Q: What does rMS-RPBEl give for TaNbW₂Ru₄Co₈ [I4mm] (remark: doubtful: it includes the strain energy of another functional's geometry)?
A: The E_form is -0.09 eV/atom.

Q: What does rVV10 give for a 2D sheet of OsO₂Cl₂ [I4/mmm] (3 layers thick) (remark: doubtful: the cells may be in different spin or electronic states, so their differences needn't come from the stated change)?
A: The work function is 7.16 eV.

Q: What does WC give for a (110) slab of V₂RhPt₃ [Pmm2] (thickness t = 6.6 Å) (remark: doubtful: it includes the strain energy of another functional's geometry)?
A: The γ_surf is 2.43 J/m2.

Task: estimate the WC result for Be₃HgTe₄ [P-43m].
Answer: Voigt-Reuss-Hill Poisson ratio ν_VRH 0.284, longitudinal wave speed c_L in a polycrystal 3.888 km s⁻¹, polycrystalline transverse sound velocity 2.134 km s⁻¹ and Debye temperature derived from elastic moduli 242.2 K

Task: estimate the HSE06 hybrid DFT result for AcAlS₃ [C2/m].
Answer: theoretical widest gap in the density of states around E_F 2.855 eV and theoretical HOMO-LUMO gap 2.855 eV

Task: estimate the DFT-LDA result for a 2D sheet of Hf₂Zr₃Se₇Te₃ [Cm] (layer count 1).
Answer: work function 5.24 eV

Experimentally, Rb2P2MnS6 (P21/c) has a = 6.157, b = 12.308 Å (293 K, X-ray diffraction, on the paper's own axes).
Task: estimate the HSE06 hybrid DFT result for Rb2P2MnS6 [P21/c].
Answer: cell length a 6.211 Å, lattice constant b 12.50 Å, unit cell dimension c 9.205 Å, calculated density 2.658 g/cm³, average distance from each atom to its closest neighbor 2.332 Å and conventional unit cell angle β 122.9 °

Task: estimate the PET-OMat-S (machine-learned potential) result for Ba₅SnS₆ [C2/m].
Answer: isotropic shear modulus μ (Hill approximation) 23.96 GPa, Young's modulus (Voigt–Reuss–Hill average) 60.20 GPa, Voigt-Reuss-Hill Poisson ratio ν_VRH 0.256, longitudinal wave speed c_L in a polycrystal 4.132 km s⁻¹, polycrystalline transverse sound velocity 2.366 km s⁻¹ and Debye temperature derived from elastic moduli 245.9 K

Task: estimate the DFT (PBEsol) result for PdPtAuZn [I4/mmm].
Answer: theoretical band gap E_g 0.00 eV

Task: estimate the r2SCAN meta-GGA result for a (100) slab of Ti₄N₅ [I4/m] (thickness t = 6.6 Å).
Answer: work function 3.11 eV

Q: What does MACE-MPA-0 (machine-learned potential) give for BaCoF₆ [R-3m]?
A: The lowest optical phonon frequency at Γ (imaginary shown as negative) is 72.04 1/cm.

Task: estimate the DFT (PBEsol) result for Sc₃PTe [P2₁/m] (remark: doubtful: it relaxed to a cell whose proportions differ from the given one's by over 8%).
Answer: DOS within ~0.4 eV of E_F 0.814 states/eV per atom